At the DFT (r2SCAN) level, Ge5 Se1 Sn1 Te5 (No. 8) (under uniaxial strain of +3% in the [001] direction) (remark: doubtful: the cells may differ in a second way, such as a distortion that only some of them made, so their differences needn't come from the stated change) shows a mean atomic volume of 28 A^3/atom.
According to DFT-PBEsol, hexagonal La2O2S has a mean atomic volume of 19 A^3/atom. Experiment gives it a volume of 19.70 Å³/atom (diffraction).
According to DFT-PBEsol, Ag3 Au2 Y3 (No. 189) has a mean atomic volume of 22 A^3/atom.
According to DFT-PBEsol, Ag3 Au1 K4 S8 Zr2 (No. 5) (under uniaxial strain of +1.6% in the [001] direction) has a mean atomic volume of 25 A^3/atom.
At the MACE-MPA-0 (machine-learned potential) level, CoPt (R-3m) (at 9 GPa) shows a mean atomic volume of 13 A^3/atom. In experiments on CoPt (P4/mmm) at ambient pressure, the volume is 13.34 Å³/atom (diffraction).
At the DFT (r2SCAN) level, Ag1 Sc1 Sr1 Te3 (No. 11) shows a mean atomic volume of 30 A^3/atom.
At the DFT-PBEsol level, Ba5 Hf4 O13 (No. 139) (under uniaxial strain of +2% in the [001] direction) shows a mean atomic volume of 15 A^3/atom.
According to DFT-PBEsol, C1 Ge1 Si1 Sn1 (No. 24) (under uniaxial strain of +2% in the [010] direction) has a mean atomic volume of 18 A^3/atom.